Computed values

r²SCAN run on TiBeB (space group P-6m2) finished: average volume per atom = 9.7 A^3/atom
r²SCAN run on KAsTe3 (space group P1) finished: calculated band gap = 1.01 eV
r2SCAN+U run on Bi2WO6 (space group Aea2) finished: average volume per atom = 13.9 A^3/atom [lab value: Bi2WO6 (Pca21): volume = 13.53 Å³/atom (296 K, diffraction)]
r²SCAN run on LiNiAc2O6 (space group Fm-3m) finished: calculated band gap = 0.00 eV
GGA-PBE run on LuZr2Te2 (space group I4mm) finished: magnetic moment per atom = 0.00 μB/atom
GGA-PBE run on Li2AgPb (space group F-43m) finished: formation energy per atom = -0.27 eV atom⁻¹
r2SCAN, harmonic run on SrSi2 (space group P-3m1) finished: softest optical mode frequency at the Γ point (r2SCAN, negative for an unstable mode) = 153 cm⁻¹, r2SCAN maximum zone-center phonon frequency without the nonanalytic correction = 420 cm⁻¹, ω_min at cell-doubling q-points (r2SCAN, negative if imaginary) = 80 cm⁻¹, r2SCAN most negative phonon frequency (0 if no imaginary modes) = 0 cm⁻¹, upper limit of the r2SCAN phonon spectrum = 420 cm⁻¹, average phonon frequency (r2SCAN) = 217 cm⁻¹
r2SCAN+rVV10 run on NaTl2CoCl6 (space group Fm-3m), no spin finished: compression modulus = 34 GPa
r²SCAN run on BaPb2O4 (space group C2/m) finished: D_calc = 8.26 g/cm³, ΔE vs. competing phases = 93 meV/atom, cohesion energy = 4.35 eV atom⁻¹
r2SCAN+U run on Na3FeO4 (space group P2/c) finished: D_calc = 3.57 g/cm³
r2SCAN+rVV10 run on I4O10 (space group P-1) finished: average volume per atom = 16.5 A^3/atom
r²SCAN run on monoclinic Nd2O3 finished: formation energy per atom = -3.63 eV atom⁻¹ [lab value: Nd2O3 (hexagonal, P-3m1): formation enthalpy = -432.1 kcal/mol (298 K)]